First-principles data

formula & symmetry & system & functional & remark & result & observed \\
\hline
Co4Al3Fe & Im-3m & neutral Co vacancy, 32-atom cell & DFT (PBE) & - & mean density of states in a window of roughly ±0.4 eV centred on E$_{F}$ 0.526 states/eV per atom; near-E$_{F}$ spin polarization 19.80 %; net spin magnetization integrated over the cell 17.08 μ_B; largest single-site spin moment (m$_{max}$) 2.642 μ_B & - \\
BN & - & (110) slab, thickness ≈ 9 Å, Al substituted for the outermost B & HSE06@PBE & - & VBM depth below vacuum 3.80 eV & - \\
HfN & P6$_{3}$/mmc & (10-10) surface plane, thickness t = 10.9 Å & WC & - & theoretical electronic band gap 0.00 eV & bulk HfN (Fm-3m): band gap = 0 eV (a metal, no gap) \\
2H-WSe$_{2}$ & P6$_{3}$/mmc & substitutional niobium on the tungsten site (NbW), sublattice concentration 1/8 & DFT (PBE) & doubtful: it includes the strain energy of another functional's geometry & ΔE$_{sub}$ -0.78 eV & - \\
ZrPtGe & F-43m & (110) surface, 10.8 Å film & hybrid DFT (HSE06) & - & VBM depth below vacuum 4.17 eV & - \\
3R-InCuO$_{2}$ & - & neutral indium on the copper site (InCu), 28-atom supercell, elemental reference states & DFT (PBEsol) & - & formation energy 0.03 eV & - \\
Ba$_{2}$PCl & R-3m & neutral phosphorus vacancy defect (VP), 28-atom supercell, elemental reference states & MACE-MPA-0 (machine-learned potential) & - & formation energy 3.19 eV & - \\
orthorhombic FeTe$_{2}$ & - & (010) surface plane, thickness t = 15.4 Å & DFT (PBE) & doubtful & electron work function 4.73 eV & - \\
TiSiC$_{2}$ & R3m & substitutional niobium on the titanium site (NbTi), sublattice concentration 1/7 & DFT (PBE) & - & unit cell dimension a 3.193 Å; unit-cell parameter c 16.20 Å; mean dopant–neighbour distance over the 4 closest atoms 2.045 Å; change in average atomic volume 0.732 % & - \\
LiGe & I41/a & (110) surface, 10.5 Å film & DFT (PBEsol) & - & theoretical electronic band gap 0.00 eV & - \\
SnGe$_{2}$Si$_{7}$C$_{2}$ & Cm & - & DFT (PBEsol) & doubtful: the cell and its end members may not have kept one structure & ΔE$_{mix}$ vs. Cm Ge$_{3}$Si$_{7}$C$_{2}$ and Cm Sn$_{3}$Si$_{7}$C$_{2}$ 27.07 meV atom⁻¹ & - \\
Sb2Te3 & Immm & (100) surface, 8.6 Å film & DFT (PBE) & doubtful: it includes the strain energy of another functional's geometry & surface energy γ 0.23 J m-2 & - \\
MgZn2O3 & P3m1 & - & mBJ & - & theoretical largest eigenvalue gap in the neighborhood of the Fermi level 2.889 eV; theoretical energy of the lowest unoccupied state relative to the highest occupied state 2.889 eV & MgZn2O3 (alloy, P63mc): band gap = 3.99 eV (film, optical transmission) \\
ordered Sn$_{0.25}$Si$_{0.75}$O$_{2}$ & C2 & neutral oxygen vacancy defect (VO) (site 4 of 4), 24 atoms/cell & PBE+D3 & - & theoretical largest eigenvalue gap in the neighborhood of the Fermi level 3.999 eV; theoretical energy of the lowest unoccupied state relative to the highest occupied state 3.999 eV & - \\
HfO2 & - & (100) film, about 7 Å thick & hybrid DFT (HSE06) & - & electron affinity χ 1.57 eV & - \\
Si & Ia-3 & (110) surface, 7.0 Å film, hydrogen-capped & DFT (PBEsol) & - & E$_{surf}$ with the bulk solid and H$_{2}$ molecules as reference states 0.159 J m-2 & - \\
ordered TaAs$_{0.5}$P$_{0.5}$ & Imm2 & (100) surface plane, thickness t = 6.8 Å & DFT (PBE) & - & average nearest-neighbour interatomic distance 2.496 Å; separation of the film's two opposite outermost atomic planes 5.444 Å; minimum atomic pair distance r$_{min}$ 2.375 Å & - \\
CdCl$_{2}$ & R-3m & 2D sheet, 3-layer-thick film & r2SCAN+D3(BJ) & - & m$_{e}$* 0.40 m0 & - \\
SnPbSTe & Pmmn & (100) surface plane, thickness t = 8.7 Å & DFT (r2SCAN) & - & VBM depth below vacuum 4.29 eV & - \\
TiSiO$_{4}$ & Cmmm & (100) surface plane, thickness t = 6.3 Å & DFT (PBEsol) & doubtful: it includes the strain energy of another functional's geometry & surface energy γ 0.59 J m-2 & - \\
ordered Sb$_{2}$S$_{1.5}$Te$_{1.5}$ & Cm & - & PBE+D3(BJ) & - & enthalpy of formation -0.24 eV/atom & - \\
Hf2ZrTiN4 & Pmmm & C substituting for N (next to 4 Hf and 2 Ti), 25% C & AM05 & - & mean density of states in a window of roughly ±0.4 eV centred on E$_{F}$ 0.311 states/eV per atom & - \\
Si$_{2}$CGe & R3m & neutral oxygen interstitial (O$_{\mathrm{i}}$), 28 atoms/cell & PBE+D3(BJ) & - & mean density of states in a window of roughly ±0.4 eV centred on E$_{F}$ 0.104 states/eV per atom & - \\
ordered W$_{0.75}$Mo$_{0.25}$O$_{3}$ & P4 & neutral tungsten vacancy defect (VW) (site 3 of 3), 32 atoms/cell & DFT (r2SCAN) & doubtful & net spin magnetization integrated over the cell 2 μ_B & - \\
Pd2Sb2TeSe & P21 & - & DFT (PBE) & doubtful: it includes the strain energy of another functional's geometry & enthalpy of formation -0.32 eV/atom & - \\
TiHfSi$_{2}$O$_{8}$ & I-4m2 & - & r2SCAN0 & - & theoretical largest eigenvalue gap in the neighborhood of the Fermi level 5.305 eV; theoretical energy of the lowest unoccupied state relative to the highest occupied state 5.305 eV & - \\
cuprite Cu$_{2}$O & - & - & hybrid DFT (HSE06) & - & theoretical largest eigenvalue gap in the neighborhood of the Fermi level 2.125 eV; theoretical energy of the lowest unoccupied state relative to the highest occupied state 2.125 eV & band gap = 2.1 eV (cuprite) \\
Ag$_{2}$Mg & Cmcm & (001) surface plane, thickness t = 11.9 Å & DFT (r2SCAN) & - & mean density of states in a window of roughly ±0.2 eV centred on E$_{F}$ 0.326 states/eV per atom & - \\
AlGaSbAs & I2$_{1}$2$_{1}$2$_{1}$ & - & optB88-vdW & - & m$_{e}$* 0.04 m0 & - \\
NbWS2Se2 & P3m1 & Sb substituting for Nb, 1 in 4 & vdW-DF-cx & - & mean density of states in a window of roughly ±0.4 eV centred on E$_{F}$ 0.275 states/eV per atom & - \\
SnPb$_{3}$ & P6$_{3}$/mmc & - & DFT (PBE) & - & mean density of states in a window of roughly ±0.2 eV centred on E$_{F}$ 0.500 states/eV per atom & - \\
AlB2-type NbB$_{2}$ & P6/mmm & (11-20) surface plane, thickness t = 7.7 Å & WC & doubtful: it includes the strain energy of another functional's geometry & surface energy γ 2.97 J m-2 & - \\